- monoclinic Po1 Se2 (space group C2/m): rVV10 (remark: doubtful: it relaxed to a cell whose proportions differ from the given one's by over 8%) compression modulus 35 GPa
- zincblende boron nitride: r²SCAN compression modulus 391 GPa; vs measured: bulk modulus = 400 GPa (zinc blende, Brillouin scattering)
- orthorhombic strontium tin selenide SrSn<sub>4</sub>Se<sub>5</sub> (space group Immm): GGA-PBEsol compression modulus 53 GPa
- trigonal Mo1 S3 Te1 Zr1 (space group P3m1): rVV10 compression modulus 40 GPa
- monoclinic NbV<sub>3</sub>Pd<sub>8</sub> intermetallic (space group C2/m): PET-OMat-S (machine-learned potential) compression modulus 183 GPa
- cubic MgHfCuZn intermetallic (space group F-43m): optPBE-vdW compression modulus 95 GPa
- rhombohedral Al1 As4 In5 P2 (space group R3): MACE-MPA-0 (machine-learned potential) compression modulus 60 GPa
- rhombohedral iron gold fluoride FeAuF<sub>6</sub> (space group R-3): GGA-PBEsol compression modulus 16 GPa
- tetragonal ZrCuAl<sub>2</sub> intermetallic (space group P4/mmm): PET-MAD-S 1.6 (machine-learned potential) compression modulus 106 GPa
- monoclinic As3 Cd3 S1 Sc3 Se2 (space group Cm): SevenNet-l3i5 (machine-learned potential) compression modulus 48 GPa
- trigonal hafnium niobium vanadium nitride HfNb<sub>2</sub>V<sub>3</sub>N<sub>6</sub> (space group P312): GGA-PBEsol compression modulus 306 GPa
- monoclinic C3 Lu2 N6 (space group C2/m): GGA-PBEsol compression modulus 117 GPa